First-principles data

With HSEsol, we obtain for a 2D sheet of ScTeCl (remark: doubtful) an electron affinity of 3.33 eV.
Calculations on pyrite-type PdSe2 (+1.5% biaxial strain in the (010) plane) with r²SCAN+rVV10 yield a calculated bandgap of 0.00 eV. Measurements on unstrained PdSe2 (layered pentagonal, Pbca) find a band gap of 0.5 eV (optical transmission and reflection).
With MACE-MPA-0 (machine-learned potential), we obtain for BaCaHfTiO6 (space group I-4) a heat of formation of -3.35 eV per atom.
Calculations on ReMoS2Te2 (space group P3m1) (+1.6% biaxial strain in the (0001) plane, other dimensions held) with DFT (PBEsol) yield an average DOS within approximately ±0.2 eV of the Fermi level of 0.477 states/eV per atom.
Calculations on TiVO4 (space group I-4m2) (-0.75% biaxial strain in the (001) plane) with MACE-MPA-0 (machine-learned potential) yield an energy relative to the unstrained structure of 0.895 meV/atom and an average in-plane stress (σxx + σyy)/2 (tensile > 0) of -1.634 GPa.
Calculations on a 2D sheet of PdNb2Te6 with r2SCAN meta-GGA yield a lattice parameter along the a axis of 3.602 Å, a b of 20.28 Å, an average nearest-neighbor distance ⟨dNN⟩ of 2.723 Å, a thickness between the outermost atoms of 4.237 Å, a distance from niobium to the closest atom in its first coordination shell of 2.821 Å and a longest Nb bond length in the first coordination shell of 2.962 Å.
Calculations on ordered Zr0.75Ti0.25O2 (space group C222) with DFT (PBE) yield a volume per atom of 13.9 Å³ per atom.
With DFT-LDA, we obtain for ScB3N4 (space group Pmm2) a heat of formation of -0.92 eV per atom.